We ran r²SCAN on SrLuAuS3 [Cmcm] and found that its mean electronic dielectric constant ε_∞ is 6.444 and its polarization-averaged long-wavelength refractive index is 2.538.
We ran PBEsol on RbAsF4 [C2] and found that its mean electronic dielectric constant ε_∞ is 2.204 and its polarization-averaged long-wavelength refractive index is 1.484.
We ran PBEsol on RbZnP [P63/mmc] (remark: doubtful) and found that its mean electronic dielectric constant ε_∞ is 8.409, its orientation-averaged phonon thermal conductivity at 300 K is 4.286 W/mK, its lattice thermal conductivity perpendicular to the c axis at 300 K is 5.577 W/mK, its lattice thermal conductivity in the c direction at 300 K is 1.704 W/mK, its isotropic average of the lattice thermal conductivity tensor at 300 K in the absence of isotopic disorder is 4.490 W/mK and its polarization-averaged long-wavelength refractive index is 2.900.
In experiments on Al0.5Ga0.5N (alloy, P63mc), the electronic permittivity is 4.4 (film, in the basal plane, infrared ellipsometry). We ran r2SCAN+D4 on GaAlN2 [Cm] (uniaxial strain ε = +0.75% along [100]) and found that its mean electronic dielectric constant ε_∞ is 4.772 and its polarization-averaged long-wavelength refractive index is 2.184.
When Li2InAlSe4 [I-4] is calculated with r2SCAN+D3(BJ), the mean electronic dielectric constant ε_∞ is 5.010, the polarization-averaged long-wavelength refractive index is 2.238 and the extraordinary minus ordinary refractive index is 0.060.
We ran r2SCAN+D4 on LaLuS2F2 [C2/m] and found that its mean electronic dielectric constant ε_∞ is 5.311 and its polarization-averaged long-wavelength refractive index is 2.304.
When In2Si2O7 [Fd-3m] is calculated with r2SCAN+D3(BJ)-ATM, the mean electronic dielectric constant ε_∞ is 3.871, the polarization-averaged long-wavelength refractive index is 1.968 and the extraordinary minus ordinary refractive index is 0.000.
When KLiSnS2 [C2/m] is calculated with r2SCAN+D3(BJ)-ATM, the mean electronic dielectric constant ε_∞ is 4.294 and the polarization-averaged long-wavelength refractive index is 2.072.
When NaLi2AuI4 [I-42m] is calculated with r²SCAN, the mean electronic dielectric constant ε_∞ is 3.523, the polarization-averaged long-wavelength refractive index is 1.877 and the extraordinary minus ordinary refractive index is 0.045.
When Ba4RhAsBrCl [P2/m] (+2% uniaxial strain along [010]) is calculated with r²SCAN (remark: doubtful), the mean electronic dielectric constant ε_∞ is 6.385 and the polarization-averaged long-wavelength refractive index is 2.527.
We ran r2SCAN+D3(BJ)-ATM on ZnC4H4Se4 [C2] and found that its mean electronic dielectric constant ε_∞ is 4.022 and its polarization-averaged long-wavelength refractive index is 2.006.
When Rb2PdSeS [C2/m] is calculated with PBEsol (remark: doubtful), the mean electronic dielectric constant ε_∞ is 6.144 and the polarization-averaged long-wavelength refractive index is 2.479.
When K2MgGeS4 [I-42m] is calculated with PBEsol, the mean electronic dielectric constant ε_∞ is 4.537, the polarization-averaged long-wavelength refractive index is 2.130 and the extraordinary minus ordinary refractive index is 0.136.
We ran r2SCAN+D3(BJ) on SrZnNBr [R-3m] and found that its mean electronic dielectric constant ε_∞ is 5.870 and its polarization-averaged long-wavelength refractive index is 2.423.
When Zn4Se3Te [I-42m] is calculated with r2SCAN+D4, the mean electronic dielectric constant ε_∞ is 6.805 and the polarization-averaged long-wavelength refractive index is 2.609.
When AlRhF6 [R-3] is calculated with N12, the mean electronic dielectric constant ε_∞ is 2.795, the polarization-averaged long-wavelength refractive index is 1.672 and the extraordinary minus ordinary refractive index is 0.054.